Simulation summary

| Compound | Space group | System | Theory | Remark | Result | experiment |
|---|---|---|---|---|---|---|
| intermetallic MnCo₃ | P-6m2 | - | DFT-PBEsol | doubtful | net spin moment 0.62 μ_B/atom | Co0.75Mn0.25 (alloy, Fm-3m): saturation moment per atom 0.5 μB (magnetisation) |
| C₇H₆N₂ | P2₁ | 0.5 GPa | SCAN+rVV10 | - | average electron effective mass 2.84 m_0 | - |
| lanthanum scandium oxide La₂ScO₂ | I4/mmm | - | DFT (LDA) | doubtful: it relaxed to a cell whose proportions differ from the given one's by over 8% | cell volume per atom 24.7 Å^3/atom | - |
| tantalum cobalt nickel silicide Ta₂Co₃NiSi₄ | C222 | - | DFT-HSE06 | doubtful: the cell isn't fully relaxed | density of states N(E) averaged over approximately E_F ± 0.2 eV 0.163 states/eV per atom; spin polarization near the Fermi level 16.06 %; maximum local spin moment 1.314 μ_B | - |
| Sb₈S₉ | R-3m | - | r²SCAN+D3(BJ) | - | enthalpy of formation -0.26 eV/atom | - |
| AgGa₂PSe₂ | I-4m2 | - | DFT-r2SCAN | - | enthalpy of formation -0.51 eV/atom | - |
| intermetallic Ti₄CoPd | P4/mmm | - | MACE-MPA-0 (machine-learned potential) | without LO-TO splitting | top zone-centre optical mode 317 1/cm | - |
| intermetallic MnFe₈Ni₃ | Pmmm | 5 GPa | PBEsol+DMFT | - | max. long-lived d moment (PM state) 3.213 μ_B; largest equal-time local magnetic moment of any d shell 3.456 μ_B | - |
| Co3Cu2Ni | C2/m | - | SevenNet-0 (machine-learned potential) | - | cell volume per atom 11.3 Å^3/atom | - |
| rubidium manganese oxide Rb₃MnO₄ | I-42m | - | DFT-PBEsol | - | maximum local spin moment 1.396 μ_B | - |
| Mn2C | Pnnm | +1.6% uniaxial strain along [010] | WC | - | computed band gap 0.00 eV | - |
| intermetallic Fe₂Rh₅Pt | I4/mmm | (001) biaxial strain, ε = +3% | PET-OMat-S (machine-learned potential) | - | ΔE vs. the undeformed cell 19.14 meV/atom; mean in-plane normal stress in the tension-positive convention 7.375 GPa | - |
| stannite Cu2HgGeS4 | I-42m | -2% biaxial strain in the (110) plane | DFT-HSE06 | - | computed band gap 1.15 eV | unstrained Cu2HgGeS4 (high-temperature orthorhombic, Pmn21): band gap 1.6 eV |
| Ge₃SeTe₂ | Pmmn | +1.2% axial strain in the [100] direction | PET-OMat-S (machine-learned potential) | - | ΔE vs. the undeformed cell 0.554 meV/atom; uniaxial normal stress (compression negative) 0.568 GPa | - |
| intermetallic Nb₂FeIr | P4/mmm | - | DFT-PBEsol | - | enthalpy of formation -0.22 eV/atom | - |
| tantalum silicide Ta₂Si | I4/mcm | +1.6% axial strain in the [100] direction | DFT-PBEsol | - | cell volume per atom 15.9 Å^3/atom | - |